First-principles data

Compound & Space group & Case & Theory & Remark & top zone-centre optical mode [cm-1] & experimental value \\
\hline
TiNiSi4 & R-3m, no. 166 & - & DFT-r2SCAN & without LO-TO splitting & 426 & - \\
Zr5W & C2/m & - & DFT-r2SCAN & without LO-TO splitting & 198 & - \\
Co2SiGe2 & P-3m1, no. 164 & - & DFT-r2SCAN & without LO-TO splitting & 329 & - \\
InGa5P6 & R3 & - & DFT-r2SCAN & without LO-TO splitting & 385 & - \\
α-GeSe & Pnma, no. 62 & +1% uniaxial strain along [010] & r2SCAN+rVV10 & without LO-TO splitting & 234 & unstrained GeSe (gamma, hexagonal layered, P63mc): highest zone-centre phonon 269 cm⁻¹ (Raman spectroscopy) \\
CaZrN2 & R-3m, no. 166 & - & DFT-PBEsol & without LO-TO splitting & 603 & - \\
SrRuTeO6 & P312, no. 149 & - & DFT-r2SCAN & without LO-TO splitting & 672 & - \\
GaIn4P2As3 & Imm2, no. 44 & +3% biaxial strain in the (001) plane, other dimensions held & DFT-r2SCAN & without LO-TO splitting & 305 & - \\
AgCuAl2 & P6_3mc, no. 186 & - & DFT-PBEsol & without LO-TO splitting & 317 & - \\
GaAl3P2As2 & Amm2, no. 38 & at 2 GPa & DFT-PBEsol & without LO-TO splitting & 432 & - \\
GeNb2GaSb2 & P-4m2, no. 115 & - & DFT-PBEsol & without LO-TO splitting & 245 & - \\
Mg2Zn3STe4 & R3m, no. 160 & - & DFT-r2SCAN & without LO-TO splitting & 316 & - \\